Task: estimate the GGA-PBEsol result for ScGaAlN3 [P3m1].
Answer: calculated E_g (direct) 2.558 eV

Task: estimate the EAM (force field) result for CuAl2 (copper dialuminide) [No. 225] (lattice fixed to that of AuAl2).
Answer: C11 21.08 GPa, C12 34.85 GPa and C44 -27.35 GPa

In experiments on MoO3 (Pnma), the volume is 12.68 Å³/atom (293 K, diffraction).
Task: estimate the rev-vdW-DF2 result for molybdenum trioxide-II.
Answer: cell volume per atom 13 Å^3/atom

Q: What does WC give for ordered AlAs0.5Sb0.5 [No. 115]?
A: The directionally averaged hole effective mass (harmonic mean) is 0.187 m0, the shear modulus (VRH average) is 33.45 GPa, the VRH-averaged elastic modulus E is 85.13 GPa, the C11 is 113.8 GPa and the C12 is 26.52 GPa.

Q: What does r²SCAN give for Pb2CGe [No. 115]?
A: The cell volume per atom is 25 Å^3/atom.

Task: estimate the WC result for intermetallic Ag2AuIn3Sn2 [No. 6].
Answer: density of states within about 0.2 eV of the Fermi energy 0.354 states/eV per atom

Task: estimate the r²SCAN result for Ag2HgSiTe4 [I-42m].
Answer: bulk modulus K 44 GPa

Task: estimate the PBE0 result for calcium copper sulfide (CaCu2S2) [No. 139].
Answer: calculated bandgap energy 2.8 eV

Task: estimate the PET-OMAD-S (machine-learned potential) result for Co6ZrGe3Si3 [No. 187] (P = 3 GPa).
Answer: cell volume per atom 12 Å^3/atom

Task: estimate the GGA-PBEsol result for L12 Zn3Ti [No. 221].
Answer: density of states within about 0.2 eV of the Fermi energy 0.769 states/eV per atom, average Fermi velocity 3.657 10⁵ m/s, shear modulus (VRH average) 49.36 GPa, VRH-averaged elastic modulus E 129.4 GPa, C11 142.5 GPa and C12 99.47 GPa

Task: estimate the GGA-PBE result for SnSi2O6 [C2] (-1.5% biaxial strain in the (001) plane).
Answer: effective mass of electrons 0.63 m0

Task: estimate the r²SCAN result for scandium barium niobium oxide (ScBa2NbO6) [No. 123] ((001)-plane biaxial strain: +0.8%).
Answer: strain perpendicular to the (001) plane -0.483 %

Task: estimate the PBE+U result for calcium thallium iron fluoride (CaTlFeF6) [No. 163].
Answer: unit cell dimension a 5.967 angstrom and c lattice constant 9.400 angstrom

Task: estimate the LDA result for MoSSe [No. 187] (P-6m2 site ordering, fraction of unlike pairs = 5%) (remark: doubtful: it includes the strain energy of another functional's geometry).
Answer: energy measured from that of the P-6m2 ordering with an unlike-pair fraction of 30% -0.968 meV/atom

Task: estimate the r²SCAN result for TiWO5 [I4mm] (at 12 GPa).
Answer: cell volume per atom 16 Å^3/atom

Task: estimate the GGA-PBEsol result for RuWP2Cl2 [No. 187] (remark: doubtful: it includes the strain energy of another functional's geometry).
Answer: ΔH_f -0.1 eV/atom

Task: estimate the r²SCAN result for In2PN [No. 115] (remark: without LO-TO splitting).
Answer: ω_max(Γ) 441 cm^-1

Q: What does r²SCAN give for SmV4Cu3O12 [C2/m] (remark: 4f levels left out)?
A: The calculated E_CBM − E_VBM over the mesh k-points only (may exceed the true E_g, taken as 0 if below 0.1 eV) is 0.00 eV.

Q: What does SevenNet-l3i5 (machine-learned potential) give for titanium iridium oxide (TiIr3O8) [No. 12]?
A: The cell volume per atom is 11 Å^3/atom.

Q: What does GGA-PBE give for a sheet of ZrSnSSe3 (+3.6% uniaxial strain along a shortest lattice vector)?
A: The unit cell dimension a is 3.893 angstrom, the unit-cell edge length b is 6.595 angstrom, the average distance from each atom to its closest neighbor is 2.631 angstrom, the thickness d from the bottommost to the topmost atom is 3.267 angstrom, the shortest bond length from Zr to its first coordination sphere is 2.481 angstrom and the longest center-to-vertex distance in the Zr coordination polyhedron is 2.808 angstrom.

Experimentally, ZnS (phase not stated) has an electronic permittivity of 5.13. Experimentally, ZnS (wurtzite, P63mc) has a size of the birefringence of 0.004 (single crystal, at 1400 nm). Experimentally, ZnS (β, F-43m) has a refractive index of 2.36 (single crystal, at 600 nm).
Task: estimate the PW91+U result for wurtzite zinc sulfide.
Answer: direction-averaged optical dielectric constant 5.451, zero-frequency electronic refractive index (directional average) 2.335 and birefringence (n_e − n_o) 0.022

In experiments on Mn4N (Pm-3m), the ordered moment is 0.9 μB (for Mn, face-centre site).
Q: What does GGA-PBE give for antiperovskite tetramanganese nitride (remark: doubtful)?
A: The density of states within about 0.2 eV of the Fermi energy is 1.002 states/eV per atom, the near-E_F spin polarization is 57.19 % and the maximum local spin moment is 3.256 Bohr magnetons.

Q: What does GGA-PBE give for ordered InAs0.75P0.25 [No. 215] ((001)-plane biaxial strain: +1.6%) (remark: doubtful: differences from other cells or methods may come from unequal k-meshes, smearings or other settings; without LO-TO splitting)?
A: The ω_max(Γ) is 274 cm^-1.

Task: estimate the GGA-PBE result for delafossite copper aluminum oxide [No. 166].
Answer: min. optical phonon freq. at Γ (imag. as negative) 152.1 cm^-1

Task: estimate the PET-OMat-S (machine-learned potential) result for Sc5TiN6 [P-3m1].
Answer: ΔH_f -1.9 eV/atom

Q: What does GGA-PBE give for intermetallic WTaIrPt [No. 25]?
A: The density of states within about 0.2 eV of the Fermi energy is 0.689 states/eV per atom and the average Fermi velocity is 4.062 10⁵ m/s.

Q: What does EAM (force field) give for FePtNi2 [P-6m2] (+2.4% uniaxial strain along [1-100])?
A: The cell volume per atom is 12 Å^3/atom.

Q: What does GGA-PBE give for chromium molybdenum nitride (CrMoN2) [No. 25]?
A: The longest center-to-vertex distance in the Cr coordination polyhedron is 2.087 angstrom.

Task: estimate the MACE-MPA-0 (machine-learned potential) result for zirconium cobalt iridium antimonide (Zr4CoIr3Sb4) [No. 215].
Answer: min. optical phonon freq. at Γ (imag. as negative) 100.5 cm^-1

Q: What does PET-MAD-S 1.6 (machine-learned potential) give for ordered Na0.75Li0.25NbO3 [No. 5] ((001)-plane biaxial strain: +0.75%)?
A: The strain energy per atom is 1.138 meV/atom and the avg. in-plane stress (+ = tension) is 1.818 GPa.

Q: What does GGA-PBEsol give for molybdenum nickel phosphide (MoNiP2) [No. 164] ((0001)-plane biaxial strain: +1.6%)?
A: The calculated bandgap energy is 0.0 eV.

As measured, NbN (Fm-3m) at ambient pressure has a volume of 10.50 Å³/atom (diffraction).
Q: What does GGA-PBE give for δ-niobium nitride (P = 5 GPa)?
A: The cell volume per atom is 11 Å^3/atom.